Compound & Space group & Case & Method & Remark & Result & experiment \\
\hline
wurtzite InAs & P63mc & - & DFT (PBEsol) & - & formation energy -0.2 eV/atom & InAs (F-43m): formation enthalpy -58.6 kJ/mol (298 K) \\
Cs$_2$CdSnTeSe$_3$ & Cm & - & DFT (r2SCAN) & doubtful & mean electron effective mass 0.58 m_e & - \\
B20 RuGe & P2$_1$3 & -0.75% uniaxial strain parallel to [001] & DFT (r2SCAN) & - & volume 14 Å³/atom & - \\
Pb$_2$RuTaO$_6$ & P4/mmm & -1% (110) biaxial strain & DFT (PBEsol) & - & volume 13 Å³/atom & - \\
zirconium pentatelluride (ZrTe$_5$) & Cmcm & -3% biaxial strain parallel to (001), zero out-of-plane strain & SCAN+rVV10 & - & calculated band gap 0.0 eV & unstrained ZrTe5 (orthorhombic Cmcm): band gap 0.01 eV (single crystal, 2 K, magneto-optical transmission) \\
Ba$_3$Y$_4$O$_9$ & R3 & -2.4% (0001) biaxial strain & DFT (PBEsol) & - & strain normal to the (0001) plane 1.593 % & - \\
ZrTaNbSb & I4/mmm & - & SOGGA & - & formation energy -0.3 eV/atom & - \\
Mo$_7$Co$_6$ & R-3m & - & MACE-MPA-0 (machine-learned potential) & - & shear modulus (Hill average) 95.26 GPa; Young's modulus (Hill average) 250.7 GPa; elastic constant C11 363.0 GPa; elastic constant C12 157.5 GPa; elastic constant C13 156.4 GPa; elastic constant C33 376.0 GPa & - \\
CuCr$_2$Te$_4$ & Fd-3m & magnetic configuration: parallel & DFT-LDA & - & largest spin moment on one atom 2.669 μB & CuCr2Te4 (spinel, Fd-3m): ordered moment 1.982 μB (for Cr, 298 K, B site) \\
TiMo$_5$Ge$_2$ & P-4m2 & pressurized to 12 GPa & PET-OMat-S (machine-learned potential) & - & volume 14 Å³/atom & - \\
TiPd$_5$Si & P4/mmm & - & DFT (PBEsol) & - & bulk modulus 199 GPa & - \\
LaCoPdSb2 & P4/nmm & - & DFT (PBEsol) & - & density of states within about 0.2 eV of the Fermi level 0.456 states/eV per atom & - \\
epsilon-Ag$_3$Sn & - & [010], [001] shear strain component = +3% & DFT (r2SCAN) & - & mean distance to the nearest neighbour 2.927 Å; shortest distance from Ag to its first shell of neighbours 2.916 Å; longest distance from Ag to its first shell of neighbours 3.091 Å & - \\
ZrAgGe$_2$ & P4/nmm & - & DFT (PBEsol) & - & formation energy -0.5 eV/atom & - \\
MnPt4Zn3 & Pmmm & - & DFT (r2SCAN) & - & net magnetic moment 0.6 μB/atom & - \\
cesium tetrafluoromanganate(II) (Cs$_2$MnF$_4$) & I4/mmm & - & PBEsol+U & - & net magnetic moment 0.7 μB/atom & - \\
LuSeO$_3$F & P-1 & -1.5% (001) biaxial strain & DFT (PBEsol) & - & hole mass (harmonic mean over directions) 1.949 m_e & - \\
PbTaO3 & Pm-3m & - & AM05 & - & calculated band gap 0.0 eV & - \\
C$_{18}$H$_8$N$_4$O$_2$ & C2/m & -1% uniaxial strain parallel to [100] & HSE06+D3(BJ) & doubtful & hole mass (harmonic mean over directions) 2.087 m_e & - \\
ZnGaAsS & R3m & +0.8% (0001) biaxial strain & hybrid DFT (HSE06) & - & lattice constant a 3.973 Å; lattice constant c 19.17 Å; density 4.603 g/cm³; mean distance to the nearest neighbour 2.389 Å; shortest distance from As to its first shell of neighbours 2.429 Å; longest distance from As to its first shell of neighbours 2.450 Å & - \\
UPtGa & P-62m & - & PBEsol+SOC & - & density of states within about 0.2 eV of the Fermi level 1.597 states/eV per atom; largest spin moment on one atom 1.583 μB; largest orbital moment on one atom, in size 1.943 μB & - \\
Cu$_2$MnHfS$_4$ & Fmm2 & - & DFT (PBEsol) & - & longitudinal speed of sound in a polycrystal 4.367 km/s; transverse speed of sound in a polycrystal 1.701 km/s; elastic Debye temperature 214.0 K & - \\
PdPtSe$_2$O$_6$ & P-1 & uniaxial [001] strain of -3%, laterally clamped & r²SCAN+rVV10 & - & mean distance to the nearest neighbour 1.786 Å; shortest distance from Pd to its first shell of neighbours 2.013 Å; longest distance from Pd to its first shell of neighbours 2.014 Å & - \\
MnAu$_6$Ag$_2$ & C2/m & - & DFT (PBEsol) & - & formation energy -0.1 eV/atom & - \\